DFT results

Sr2PI (R-3m)
functional: r²SCAN+rVV10
calculated band gap: 1.8 eV

SrCu₂Sn₂ (I4/mmm)
functional: DFT-r2SCAN
volume: 22 Å³ per atom

YInSe₂ (R3̄m)
functional: an optimally tuned hybrid with spin-orbit coupling
calculated band gap: 1.4 eV

defect stannite ZnGa₂Se₄
functional: a fit to the RPA's screening (on r²SCAN's bands)
inverse range of the screening: 1.21 Å⁻¹

Zn₂GeS₄ (I4̄2m)
functional: a fit to the RPA's screening (on r²SCAN's bands)
inverse range of the screening: 1.27 Å⁻¹

cubic K₂SnCl₆
functional: r²SCAN+rVV10
density: 2.82 g/cm³
cohesive energy: 3.25 eV/atom
measured: density 2.71 g/cm³ (cubic)

Cs₂ZrCl₆ (Fm3̄m)
functional: r²SCAN+rVV10
density: 3.45 g/cm³
energy above competing phases: -161 meV/atom
cohesive energy: 4.11 eV/atom
measured: density 3.33 g/cm³ (cubic)

vacancy-ordered double perovskite Cs₂TiBr₆
functional: r²SCAN+rVV10
shear modulus: 8.3 GPa
Young's modulus: 21.1 GPa

D8₈ Mn₅Si₃
functional: DFT-r2SCAN
volume: 13 Å³ per atom
measured: volume 12.38 Å³/atom (diffraction)

Ca₂BiCl (R3̄m)
functional: r²SCAN+rVV10
net magnetic moment: 0.0 μB per atom

Rh3Bi2Se2 (C2/m)
functional: DFT-r2SCAN
bulk modulus: 54 GPa